DFT results

AgZnGaTe3 (Cm), Pb substituting for Ga, 25% Pb by r2SCAN -> cell parameter a 14.72 Å, unit-cell parameter b 4.438 Å, length of lattice vector c 6.318 Å, average bond length at the dopant site (4 nearest neighbors) 2.989 Å, volume change per atom 3.471 %
AlBGa2N4 (No. 111), indium substitutional on boron, 1-in-4 replacement by optB88-vdW (remark: doubtful: it includes the strain energy of another functional's geometry) -> substitution energy 1.5 eV
La4Zn3Bi8 (Fmm2), neutral La interstitial, 30-atom cell by PBEsol -> theoretical energy gap between occupied and unoccupied states 0.000 eV
Al3As4In3N2 (No. 156) by r2SCAN -> density of states within about 0.4 eV of the Fermi energy 0.054 states/eV per atom
rosiaite-type manganese(II) antimonate by N12 -> maximum local spin moment 4.487 μ_B; vs lab value: MnSb2O6 (P321): ordered moment 4.6 μB (for Mn, at 2.6 K, by neutron diffraction, on a powder)
Au5In9Sn (No. 8), zinc substitutional on gold (site 1 of 5), 1-in-15 replacement by PBEsol -> cell parameter a 8.055 Å, unit-cell parameter b 4.639 Å, length of lattice vector c 19.02 Å, average bond length at the dopant site (8 nearest neighbors) 2.816 Å, volume change per atom -0.058 %
CdTiTeO6 (P312), (11-20) surface, 5.2 Å film by HSE06 -> mean nearest-neighbour distance 1.858 Å, vertical distance between the film's topmost and bottommost nuclei 4.381 Å, closest atom–atom distance 1.680 Å
Ag7Ga2Zn2 (No. 44) by PET-OMAD-S (machine-learned potential) (remark: doubtful: it relaxed to a cell whose proportions differ from the given one's by over 8%) -> G_H 18.65 GPa, Hill-averaged Young's modulus 52.62 GPa, ν_VRH 0.410, aggregate compressional wave velocity V_P 3.593 km/s, polycrystalline shear wave velocity 1.401 km/s, Debye temperature from elastic wave velocities 186.5 K
H12LiNa3O24Si8 (No. 1) by r2SCAN -> average high-frequency dielectric constant 2.303, orientationally averaged refractive index in the long-wavelength limit 1.518
Al3Ga2N5 (No. 12) by TASK -> theoretical smallest valence-to-conduction band gap at the same k-point 4.421 eV; vs lab value: Al3Ga2N5 (alloy, P63mc): band gap 5.0 eV (film, 10 K, band-edge photoluminescence peak)
Hf4MnRh3 (No. 123), (1 1 0) facet, 9.1 Å thick by HISS -> theoretical VBM–CBM gap 0.0 eV
Sr4GeSeI2 (P2/m), neutral Se vacancy, 32-atom cell, from the pure elements by TM (remark: doubtful: it includes the strain energy of another functional's geometry) -> defect formation energy 4.5 eV